Simulation summary

At the PBEsol level, a Cu_{Pt} center (site 1 of 3) in GaPt4Sr2Zn3 in C222 (1 in 12) shows a substitution energy of 1.25 eV.

According to PBEsol, F6PdSr in R-3m has an elastic constant C33 of 144.6 GPa, an elastic constant C44 of 28.93 GPa, a Poisson's ratio (Hill average) of 0.353, a longitudinal speed of sound in a polycrystal of 4.160 km/s, a transverse speed of sound in a polycrystal of 1.983 km/s and an elastic Debye temperature of 282.1 K.

According to v2-sregTM, Al2Mg2N4Sr in Cm has a median energy of the optical transitions of 7.043 eV.

At the r2SCAN level, a Ga_{Zn} center (14-fold site) in HfNiRh4Zn2 in P4/mmm (1 in 8) shows a density of states within about 0.4 eV of the Fermi level of 0.454 states/eV per atom, a spin polarisation near the Fermi level of -47.58 %, a net spin moment of the cell of 8.814 μB and a largest spin moment on one atom of 1.160 μB.

According to PBEsol, Co4FeNi in P3m1 has an elastic constant C13 of 114.9 GPa, an elastic constant C33 of 400.8 GPa, an elastic constant C44 of 70.77 GPa, a largest spin moment on one atom of 2.172 μB, a Poisson's ratio (Hill average) of 0.325 and a longitudinal speed of sound in a polycrystal of 5.992 km/s.

At the PBEsol level, Fr3Bi in Fm-3m shows a calculated gap between filled and empty levels of 0.000 eV.

According to LDA, the (0001) surface plane of ilmenite-type O3SnZn in R-3 (14.0 Å film) has a calculated smallest direct gap of 1.762 eV. Experimentally, bulk O3SnZn (R-3) has an optical gap of 3.7 eV (at an unstated temperature, by optical absorption).

At the HSE06 level, a Ce_{Nb} center (4-fold site) in gamma-N3Nb4 in I4/mmm (12.5% Ce) shows a density of states within about 0.4 eV of the Fermi level of 0.401 states/eV per atom.

According to PBEsol, the (10-10) surface plane of GaNiTa in P-62m (16.3 Å film) has a surface energy of 2.78 J/m².

At the N12-SX level, a V_{Se}[0] center (site 1 of 4) in Cr5NaSe8 in C2/m (28-atom cell) (remark: doubtful) shows a calculated widest gap near the Fermi level of 0.469 eV.

According to r2SCAN, CdTiTeO6 in P312 has an electron effective mass of 0.52 electron masses.

At the MS-PBEl level, the (100) surface plane of Al2CaCu2 in P4/nmm (8.3 Å film) shows a work function of 3.79 eV.

According to r²SCAN+rVV10, MnRu5Ga4 in P4/mmm has a calculated band gap of 0.00 eV.

According to rev-vdW-DF2, a Zr_{Ta}[0] center in Nb2TaZr in P4/mmm (32-atom cell) has a density of states within about 0.4 eV of the Fermi level of 1.463 states/eV per atom.

At the PBEsol level, Fe2Zr in I4_1/amd (under -1.5% of biaxial strain in the (001) plane) shows a lattice constant a of 4.818 Å and a lattice constant c of 7.034 Å.

At the rev-vdW-DF2 level, a Ti_{Ca} center in Au4CaMgY2 in R-3m (1 in 4) shows a density of states within about 0.4 eV of the Fermi level of 0.609 states/eV per atom.

At the HSE06+BSE level, a 2D form of Se2Te in R-3m (2 layers) shows a binding energy of the lowest direct exciton of 0.207 eV.

According to BEEF-vdW, the (11-20) surface plane of AlPtY4Zn2 in R-3m (12.4 Å film) (remark: doubtful: it includes the strain energy of another functional's geometry) has a surface energy of 1.10 J/m².

According to PBEsol, a B_{i}[0] center in PdRh8 in I4/mmm (27-atom cell) has a density of states within about 0.4 eV of the Fermi level of 1.406 states/eV per atom.

According to WC, the (110) surface plane of ordered In0.5Al0.5P in I-42d (4.0 Å film) (remark: doubtful: it includes the strain energy of another functional's geometry) has a surface energy of 0.73 J/m².

At the LDA level, the (010) surface plane of GaInS2Se in Cm (5.7 Å film) shows an electron affinity of 4.33 eV.

At the r2SCAN level, the (101) surface of Ti4CuBi2 in I4/mcm (4.4 Å film) shows a mean distance to the nearest neighbour of 2.604 Å, a distance between the film's outermost nuclei of 3.927 Å and a shortest distance between two atoms of 2.386 Å.

According to rVV10, a v_{Pt}[0] center in PtS4V in C2/m (36-atom cell) has a density of states within about 0.4 eV of the Fermi level of 0.347 states/eV per atom, a spin polarisation near the Fermi level of 31.62 %, a net spin moment of the cell of 5.837 μB and a largest spin moment on one atom of 1.340 μB.

According to PBEsol+SOC, OSeU in P4/nmm (remark: doubtful) has a density of states within about 0.4 eV of the Fermi level of 1.599 states/eV per atom.